Calculations on the (110) surface of NaLiZnSe2 (space group C2/m) (7.6 Å film) with r²SCAN+D3(BJ)-ATM yield an E_surf of 0.66 J/m2.
Calculations on the monoclinic Al3Cu7 (110) surface (space group C2/m, monoclinic) (14.3 Å thick layer) with rMS-RPBEl (remark: doubtful: it includes the strain energy of another functional's geometry) yield an E_surf of 1.64 J/m2.
With DFT (LDA), we obtain for the (11-20) surface of Cd2In2O5 (space group R3m) (7.1 Å film) an EA of 5.51 eV.
Calculations on the (110) surface of Li2ZnSi (space group F-43m) (4.2 Å film) with DFT (PBEsol) yield an electron work function of 3.23 eV.
Calculations on zinc at the aluminum position (site 2 of 2) in monoclinic Al4BaO7 (space group C2/c, monoclinic) (1 out of 8) with EV93 yield a M_tot per cell of 0.998 μB and a largest on-site spin moment of 0.188 μB.
Calculations on the tetragonal CoFeMn2 (100) surface (space group I4/mmm, tetragonal) (6.9 Å thick layer) with hybrid DFT (HSE06) yield a calculated energy band gap of 0.00 eV.
Calculations on the rhombohedral Cu2NiRu (11-20) surface (space group R3m, rhombohedral) (6.4 Å thick layer) with DFT (PBEsol) yield an electron work function of 4.64 eV.
Calculations on kesterite Cu2ZnSnSe4 (space group I-4) with sX-LDA yield a calculated largest Eg near the Fermi energy of 0.888 eV and a calculated ε(lowest unoccupied) − ε(highest occupied) of 0.888 eV. In the lab, Cu2ZnSnSe4 (I-4) shows a band gap of 0.95 eV (tetragonal (kesterite or stannite), 300 K, spectroscopic ellipsometry).